Computed values

* NbVSi2 (niobium vanadium silicide) [Pmmm]: PET-MAD-S 1.6 (machine-learned potential) compression modulus 155 GPa
* InGaSb2 (indium gallium antimonide) [P3m1], -1.5% uniaxial strain along [1-100]: PET-OMAD-S (machine-learned potential) energy relative to the unstrained structure 1.205 meV atom⁻¹, applied uniaxial stress (σ > 0 for tension) -0.823 GPa
* LaYGa2O6 (lanthanum yttrium gallium oxide) [R32], +1% uniaxial strain along [0001]: PBEsol calculated Eg (direct) 3.903 eV
* Sr2CeWS6 (strontium cerium tungsten sulfide) [P4/mmm], at 2 GPa: PBE (remark: doubtful) DOS within ~0.2 eV of EF 0.448 states/eV per atom, maximum atom-resolved spin moment 0.166 μ_B
* HfRu2VO8 (hafnium ruthenium vanadium oxide) [P-4m2]: LAK DOS within ~0.4 eV of EF 0.619 states/eV per atom
* CsBSe3 [P2_1/c], -3% uniaxial strain along [010]: MACE-MPA-0+D3(BJ) (machine-learned potential) cell volume per atom 28.1 Å3/atom [observed: unstrained CsBSe3 (P21/c): volume = 28.56 Å³/atom (diffraction)]
* BiSbTe3 [R3m]: PBEsol cell volume per atom 31.4 Å3/atom
* BaIr2B2 (barium iridium boride) [I4/mmm]: PBEsol DOS within ~0.2 eV of EF 0.256 states/eV per atom